## Pd₄VW (space group P4/mmm)
r²SCAN results
volume: 14.7 A^3/atom

## MgZrRhIn (space group F-43m)
optB86b-vdW results
volume: 17.9 A^3/atom

## AlGa₄Ir (space group I4/mcm), -3.6% biaxial strain in the (001) plane
r²SCAN results
volume: 15.9 A^3/atom

## Zr₂Si (space group I4/mmm)
GGA-PBEsol results
volume: 19.0 A^3/atom
experiment: Zr2Si (I4/mcm): volume = 19.39 Å³/atom (diffraction)

## SnHf₂S₅Se (space group P3m1), +1.5% biaxial strain in the (0001) plane
HSE06+D3 results
volume: 23.9 A^3/atom

## LaGaPBi (space group C222₁)
PET-MAD-S 1.6 (machine-learned potential) results
volume: 25.8 A^3/atom

## SnO₂ (space group C2/m)
HSE results
volume: 12.7 A^3/atom
experiment: SnO2 (P42/mnm): volume = 11.97 Å³/atom (diffraction)

## Zn₄Cu₂Sc₈MgLi (space group P2/m)
r²SCAN results
volume: 18.9 A^3/atom

## CoFeVTi (space group F4̄3m), +1.6% biaxial strain in the (001) plane
r²SCAN results
remark: doubtful
volume: 12.9 A^3/atom

## C₆H₁₂S₂ (space group P1̄)
rVV10 results
volume: 9.8 A^3/atom

## In₅N₄As (space group R3m)
r²SCAN results
volume: 17.7 A^3/atom

## Zn₂Cd₄MgTe₇ (space group Imm2), +1% uniaxial strain along [100]
r²SCAN results
volume: 33.2 A^3/atom

## Ni₄LaSi (space group Cmmm)
AM05 results
volume: 13.8 A^3/atom

## Sn₃Pd₂ (space group P6₃/mmc), -3% biaxial strain in the (10-10) plane
SevenNet-l3i5 (machine-learned potential) results
volume: 22.0 A^3/atom

## AgC₆F₅ (space group Cmcm)
PET-MAD-S 1.6+D3(BJ) (machine-learned potential) results
volume: 12.8 A^3/atom
experiment: volume = 13.15 Å³/atom (173 K, diffraction)

## Zr₆CN₅ (space group C2/m), +2% uniaxial strain along [010]
vdW-DF2 results
volume: 13.2 A^3/atom

## CuPd₂Al (space group P4/mmm)
PET-MAD-S 1.6 (machine-learned potential) results
volume: 13.7 A^3/atom

## HgCd₄Te₂Se₃ (space group Cm), +1.5% biaxial strain in the (100) plane
GGA-PBEsol results
volume: 31.2 A^3/atom

## Sb₂SeO₆ (space group Ccce)
GGA-PBEsol results
volume: 13.0 A^3/atom

## GaInS₃ (space group P6₁), at 3 GPa
HSE results
volume: 22.2 A^3/atom

## Co₂NiGe₂ (space group Pmma)
PET-OMat-S (machine-learned potential) results
volume: 12.7 A^3/atom

## PtZrGe₂ (space group P4/nmm)
GGA-PBEsol results
volume: 17.0 A^3/atom

## Cu₃AsS₄ (space group Pc)
r²SCAN results
volume: 18.1 A^3/atom
experiment: Cu3AsS4 (Pmn21): volume = 18.27 Å³/atom (diffraction)

## ZrCu₂BeS₄ (space group Ama2)
PET-MAD-S 1.6 (machine-learned potential) results
volume: 17.8 A^3/atom

## COTe (space group R3m), at 1 GPa
optB88-vdW results
volume: 24.2 A^3/atom

## SnCd₅S₅Te (space group P3m1)
BEEF-vdW results
volume: 23.6 A^3/atom

## Sn2ZnO3 (space group P21/m)
vdW-DF3-opt1 results
volume: 17.4 A^3/atom

## AuCu₃Pd (space group Cm), at 4 GPa
PET-OMat-S (machine-learned potential) results
volume: 13.5 A^3/atom

## AlInAu₆ (space group P4/mmm)
GGA-PBEsol results
volume: 17.2 A^3/atom

## Bi₂Ba₂O₅ (space group Ima2), -3% biaxial strain in the (001) plane
r²SCAN results
volume: 19.0 A^3/atom

## L12 TiCo3 (space group Pm-3m), +1.5% uniaxial strain along [111]
PET-OMat-S (machine-learned potential) results
volume: 11.5 A^3/atom
experiment: unstrained TiCo3 (Pm-3m): volume = 11.38 Å³/atom (diffraction)

## CoNb₄Zr (space group P4/mmm)
r²SCAN results
volume: 17.4 A^3/atom